Task: estimate the r2SCAN result for SrO (space group Pa-3).
Answer: formation energy -2.69 eV per atom
As measured, SrO (Fm-3m) has a formation enthalpy of -3.068 eV/atom (298 K, Kubaschewski thermochemical tables).

Q: What does PBEsol+DMFT at 600 K with a fixed double counting give for CoNi2Cu (space group No. 225) (double counting: fixed, kelvin: 600)?
A: The percentage of magnetic-ion-derived states at the poorer edge of the DMFT gap Eg, reported as 0 if Eg is zero or set by a wide band is 0.00 % and the site-averaged persistent magnetic moment μ_Co in DMFT is 1.70 Bohr magnetons.

Task: estimate the r2SCAN result for Rh2Si (space group No. 62).
Answer: magnetic moment per atom 0.00 μB per atom

Q: What does PBEsol+DMFT at 600 K with a fixed double counting, paramagnetic give for Ca2Fe3Si4 (space group Cmcm) (double counting: fixed, bands: pbesol, kelvin: 600)?
A: The energy gap from paramagnetic DMFT is 0.0 eV, the ratio of the DMFT effective mass to the band mass is 2.47, the γ per formula unit (DMFT) is 63.3 mJ/(mol K²), the max. long-lived local moment mz (DMFT, PM phase) is 1.22 Bohr magnetons and the maximum root-mean-square z component of the instantaneous local moment in DMFT is 2.03 Bohr magnetons.

Q: What does r2SCAN+U+rVV10 give for iron antimonate (space group No. 65)?
A: The formation energy is -1.70 eV per atom.

Q: What does r2SCANh give for Ag2(BF4)F2 (space group No. 6)?
A: The calculated bandgap is 1.00 eV.

Task: estimate the HSE06 result for GeS2 (space group I41/a).
Answer: magnetic moment per atom 0.00 μB per atom

Q: What does r2SCAN+rVV10 give for the (110) surface of ScCd2Sn (space group No. 123)?
A: The surface energy γ is 1.10 J/m2.

Q: What does r2SCAN+U give for InVO3 (space group No. 5) (remark: the magnetic order is undecided)?
A: The magnetic moment per atom is 0.40 μB per atom.

Q: What does HSE06 fit to orders, Monte Carlo give for AlMo5O9 (space group P-3) (transition: Néel)?
A: The Néel temperature from HSE06 energy mapping is 1363 K.

Task: estimate the r2SCAN result for the (210) surface of NbSe4 (space group No. 124).
Answer: work function Φ 4.64 eV

Q: What does r2SCAN+U give for Ni2MoO6 (space group No. 1)?
A: The crystallographic density Dx is 4.62 g cm⁻³ and the energy above the lowest-energy combination of other phases is 45 meV atom⁻¹.

Q: What does r2SCAN give for U3N5 (space group R-3m)?
A: The site magnetic moment (max.) is 1.06 Bohr magnetons, the μ0M is 0.33 T, the absolute spin polarisation at the Fermi level is 100 % and the energy gain of the FM state over the most stable alternative spin configuration is 63 meV per magnetic atom.

Task: estimate the r2SCAN+U result for CaTiP2O6 (space group No. 1).
Answer: formation energy -2.66 eV per atom

Q: What does r2SCAN give for NiTi2V2N3 (space group No. 11)?
A: The site magnetic moment (max.) is 1.16 Bohr magnetons, the μ0M is 0.00 T and the absolute spin polarisation at the Fermi level is 0.00 %.

Q: What does r2SCAN give for the (110) surface of Mn3Be3C (space group Fd-3m)?
A: The surface energy γ is 2.39 J/m2.

Task: estimate the r2SCAN+U result for NiMn2Sb2O10 (space group P42/mnm).
Answer: volume per atom 10.4 A^3/atom

Task: estimate the r2SCAN+rVV10 result for Cr2GeTe3 (space group P-6m2).
Answer: crystallographic density Dx 6.31 g cm⁻³, energy above the lowest-energy combination of other phases 208 meV atom⁻¹, cohesive energy Ec 3.35 eV per atom and Fermi-level density of states 0.34 per eV per atom

Q: What does r2SCAN+U give for LaVO3 (space group Pnma)?
A: The volume per atom is 12.1 A^3/atom.
Experiment gives LaVO3 (Pnma) a volume of 12.11 Å³/atom (diffraction).

Task: estimate the r2SCAN+U result for KFe3O5 (space group No. 146).
Answer: crystallographic density Dx 3.39 g cm⁻³

Task: estimate the r2SCAN+U result for Li3MnAl2NbO7 (space group No. 160).
Answer: volume per atom 9.0 A^3/atom

Task: estimate the r2SCAN+rVV10 result for Ru2IrO7 (space group P42/mmc).
Answer: magnetic moment per atom 0.00 μB per atom

Task: estimate the GW (G0W0@r2SCAN) result for RbLi(NO3)2 (space group P21).
Answer: calculated bandgap 7.90 eV

Q: What does r2SCAN give for the (103) surface of YMnCoSi2 (space group No. 129)?
A: The work function Φ is 3.96 eV.